| Crystal | Symmetry | System | Theory | Remark | Result | experiment |
|---|---|---|---|---|---|---|
| Zn2Mg2Hg3Se7 | P1 | - | SOGGA | - | directionally averaged hole effective mass (harmonic mean) 0.157 mₑ | - |
| CuV | P4/mmm | - | PET-OMat-S (machine-learned potential) | - | lowest Γ-point phonon frequency excluding acoustic modes (imaginary reported as negative) 182.8 cm⁻¹ | - |
| Ag2RhZr | I4/mmm | - | BEEF-vdW | without LO-TO splitting | ω_max(Γ) 190 cm⁻¹ | - |
| Zn2CdBeTe4 | R3m | - | PBEsol | without LO-TO splitting | ω_max(Γ) 467 cm⁻¹ | - |
| CoW2Ta3 | P4/mmm | - | r2SCAN | - | average DOS within approximately ±0.2 eV of the Fermi level 0.753 states/eV per atom | - |
| diamond cubic silicon | - | - | r2SCAN | - | lattice parameter a 5.444 Å; density ρ 2.312 g cm⁻³; mean distance to the closest neighbouring atom 2.357 Å; average distance from Si to its 4 nearest neighbors 2.357 Å | a = 5.43 Å (face-centred cubic), density 2300 kg/m³ (cubic) |
| LiKSeO4 | F-43m | - | LAK | - | enthalpy of formation -1.55 eV per atom | - |
| Ir3Ga2Al | P4/mmm | - | AM05 | - | average DOS within approximately ±0.2 eV of the Fermi level 0.392 states/eV per atom | - |
| BTe | P-3m1 | - | SevenNet-0+D3(BJ) (machine-learned potential) | doubtful: it relaxed to a cell whose proportions differ from the given one's by over 8% | average volume per atom 19.3 Å³ per atom | - |
| Hg2Li2RbCsS4 | Cmm2 | - | r2SCAN | - | density ρ 4.676 g cm⁻³; mean distance to the closest neighbouring atom 2.608 Å; lattice parameter a 6.177 Å; unit-cell parameter b 14.25 Å; c-axis lattice parameter 6.146 Å; average S-site bond length (3 nearest neighbors) 2.461 Å | - |
| Ni10MoCr | I4/mmm | - | PBEsol | - | enthalpy of formation 0.00 eV per atom | - |
| Ge3Si | Pmma | +3% isotropic strain within the (010) plane | rSCAN | - | average volume per atom 23.2 Å³ per atom | - |
| sodium gallate (NaGaO2) | R-3m | +3% isotropic strain within the (0001) plane | HSE06 | - | calculated bandgap 4.57 eV | - |
| MgCu2GeTe2Se2 | Fmm2 | - | LDA | - | enthalpy of formation -0.33 eV per atom | - |
| Mo3Ta4 | P6/mmm | - | PBEsol | without LO-TO splitting | ω_max(Γ) 327 cm⁻¹ | - |
| MgPt2Ni | Cmmm | +6.75% shear strain between [010] and [100] | PBEsol | - | total magnetic moment per atom 0.00 μB/atom | - |
| In3P2As | Pmn21 | - | r2SCAN | - | polycrystalline longitudinal sound velocity 4.655 km/s; transverse elastic wave velocity in the polycrystal 2.559 km/s; θ_D from elastic constants 284.4 K | - |
| Pt8Ta | I4/mmm | - | EAM (force field) | without LO-TO splitting | ω_max(Γ) 145 cm⁻¹ | - |
| monoclinic BaCO3 | P21/m | - | r2SCAN | - | static dielectric constant ε_0 7.4 | BaCO3 (Pnma): static permittivity 8.53 (powder, 291 K, dielectric measurement at 200 kHz) |
| mercury(II) molybdate (HgMoO4) | C2/c | - | DD-PBE0 | - | calculated bandgap 3.90 eV | - |
| Mg2BrI3 | Pm | uniaxial strain ε = -1.5% along [010] | HSE06+D3 | - | average volume per atom 33.2 Å³ per atom | - |
| Co4Fe | R-3m | - | PBEsol | - | enthalpy of formation 0.04 eV per atom | - |
| Sn3ZrS7Se | P3m1 | - | vdW-DF3-opt1 | - | average volume per atom 22.9 Å³ per atom | - |
| HgCd3Te4 | P3m1 | - | PET-OMAD-S (machine-learned potential) | - | κ_l,avg (300 K) 1.555 W m⁻¹ K⁻¹; phonon thermal conductivity κ_ph in the plane normal to c at 300 K 1.642 W m⁻¹ K⁻¹; lattice thermal conductivity in the c direction at 300 K 1.381 W m⁻¹ K⁻¹; directionally averaged lattice thermal conductivity at 300 K without isotope scattering 1.565 W m⁻¹ K⁻¹ | - |
| AgZr6P2 | P-62m | - | r2SCAN | - | enthalpy of formation -0.70 eV per atom | - |
| TiSi3C4 | Amm2 | +0.75% uniaxial strain along [010] | HSE06 | - | calculated bandgap 2.38 eV | - |
| InBPSb | R3m | - | MACE-MPA-0+D3(BJ) (machine-learned potential) | - | K_0 74 GPa | - |
| Pb2CdSn3Se6 | C2/m | - | r2SCAN | - | enthalpy of formation -0.53 eV per atom | - |
| GeSi2 | I41/amd | - | r2SCAN | - | lattice parameter a 3.896 Å; c-axis lattice parameter 16.50 Å; density ρ 3.416 g cm⁻³; mean distance to the closest neighbouring atom 2.372 Å; shortest Si nearest-neighbour distance 2.360 Å; longest Si bond length in the first coordination shell 2.397 Å | - |
| Sn3SSe2 | C2/c | - | PET-OMAD-S (machine-learned potential) | - | K_0 53 GPa | - |
| CdSr2PSb | Cmc21 | keeping the Sr2CdAsSb lattice | HSE06 | without LO-TO splitting | ω_max(Γ) 224 cm⁻¹ | - |
| Cs2MgZnAg2Se4 | C222 | - | r2SCAN | - | electron effective mass m* 0.30 mₑ | - |